With PET-OMat-S (machine-learned potential), we obtain for Sr4Pb3 (I-43d) an E_f of -0.43 eV atom⁻¹.
With DFT (PBEsol), we obtain for Zn4SeTe3 (Pmm2) a compression modulus of 53 GPa.
With DFT (PBEsol), we obtain for Sc2In2GaN5 (R3m) (biaxially strained by +1% in the (0001) plane) an a of 3.221 Å, a unit cell dimension c of 38.53 Å, a calculated density of 6.611 g/cm^3, a mean nearest-neighbour distance of 2.243 Å, a minimum distance from N to its nearest neighbors of 2.187 Å and a maximum first-shell bond length around nitrogen of 2.328 Å.
With WC, we obtain for Zr5Ge3 (P63/mcm) (+3% uniaxial strain along [0001]) a calculated E_gap of 0.00 eV. As measured, unstrained Zr5Ge3 (P63/mcm) has a band gap of 0 eV (metallic, no gap).
With DFT (PBEsol), we obtain for CdZnH2F2 (Cmmm) a lowest ω_opt(Γ) (< 0 if imaginary) of -78.68 cm⁻¹.
With DFT (PBEsol), we obtain for Ti3AlC2 (P63/mmc) (+0.5% biaxial strain in the (0001) plane) an a of 3.067 Å, a unit cell dimension c of 18.46 Å, a calculated density of 4.298 g/cm^3, a mean nearest-neighbour distance of 2.221 Å, a minimum distance from C to its nearest neighbors of 2.065 Å and a maximum first-shell bond length around carbon of 2.184 Å. When unstrained Ti3AlC2 (P63/mmc) is measured, a = 3.07, c = 18.58 Å (polycrystal) and the density is 4.24 g/cm³ (ceramic).
With DFT (PBE), we obtain for bismuth tantalate (BiTaO4) (Cmc21) (-0.75% [100] uniaxial strain) a hole conductivity effective mass (directional harmonic mean) of 1.472 mₑ, an energy relative to the unstrained structure of 0.810 meV atom⁻¹ and a uniaxial stress (+ tensile, − compressive) of -2.314 GPa.
With rev-vdW-DF2, we obtain for tungsten hexachloride (WCl6) (Im-3m) an E_f of -0.97 eV atom⁻¹. As measured, WCl6 (α1) has a formation enthalpy of -593.71 kJ/mol (298 K).
With DFT (PBE), we obtain for silica (SiO2) (P6322) (biaxially strained by -1.2% in the (10-10) plane) a volume of 15.9 Å3/atom. In experiments on unstrained SiO2 (P3121), the volume is 12.58 Å³/atom (diffraction).
With PET-OMat-S (machine-learned potential), we obtain for CsCl-type TmMg an E_f of -0.06 eV atom⁻¹.
Calculations on potassium antimonide (K3Sb) (P63/mmc) with PET-OMAD-S+D3(BJ) (machine-learned potential) yield an E_f of -0.44 eV atom⁻¹. Experimentally, it has a formation enthalpy of -188 kJ/mol (hexagonal DO18, 298 K).
Calculations on gallium arsenide (GaAs) with PET-OMat-S+D3(BJ) (machine-learned potential) yield a Vickers hardness (empirical model) of 5.926 GPa, a longitudinal wave velocity of the polycrystalline aggregate of 4.765 km/s, a shear sound speed (polycrystalline) of 2.740 km/s and a Debye characteristic temperature from elastic data of 318.7 K. As measured, it has a Knoop hardness of 7.5 GPa, a longitudinal speed of sound of 5.12 km/s, a transverse speed of sound of 3.35 km/s (single crystal, 300 K, piezoelectrically active shear mode) and a Debye temperature of 345 K.
Calculations on Rb2K3Cl5 (C2/m) (+1.2% biaxial strain in the (010) plane) with DFT (PBEsol) yield a volume of 27.6 Å3/atom.
Calculations on Cu5ZnP2BiAs (Amm2) with DFT (PBE) (remark: without LO-TO splitting) yield a highest Γ-point phonon frequency of 322 cm⁻¹.
With PW91, we obtain for BaNCTeCl (P21/m) (under biaxial strain of +2.4% in the (100) plane, other dimensions fixed) an electron effective mass m* of 1.59 mₑ.
With DFT (PBEsol), we obtain for InGaAl2P4 (R3m) (+0.75% biaxial strain in the (10-10) plane) a unit cell dimension c of 38.93 Å, a calculated density of 3.457 g/cm^3, a mean nearest-neighbour distance of 2.389 Å, a minimum distance from Al to its nearest neighbors of 2.362 Å, a maximum first-shell bond length around aluminum of 2.401 Å and a lattice strain Δd/d0 of the (10-10) planes of -0.515 %.
With DFT (PBE), we obtain for Mg3Zn2Cd3Se8 (Pm) (keeping the Mg3Zn2Cd3S8 lattice) an electron effective mass m* of 0.10 mₑ.
With DFT (PBEsol), we obtain for Sr2HfTiO6 (P4/mmm) (at 8 GPa) a volumetric strain of -3.996 %.
With DFT (PBEsol), we obtain for a sheet of In2STe2 a calculated E_gap of 0.00 eV.
With DFT-LDA, we obtain for a sheet of PbPSe3 an ionization potential of 5.79 eV.
With RPBE, we obtain for KMgSb (P4/nmm) a compression modulus of 20 GPa.
With revPBE, we obtain for HZO (HfZrO4) (P-4m2) a volume of 11.7 Å3/atom.
With HSE06@PBE, we obtain for pyrite-type magnesium ditelluride (Pa-3) (biaxially strained by +1.5% in the (111) plane) a calculated direct band gap of 1.759 eV.
With DFT-LDA, we obtain for tetragonal PbTiO3 (P4mm) (+1.5% biaxial strain in the (001) plane) a volume of 12.2 Å3/atom. Experiment gives unstrained PbTiO3 (P4mm) a volume of 12.62 Å³/atom (298 K, diffraction).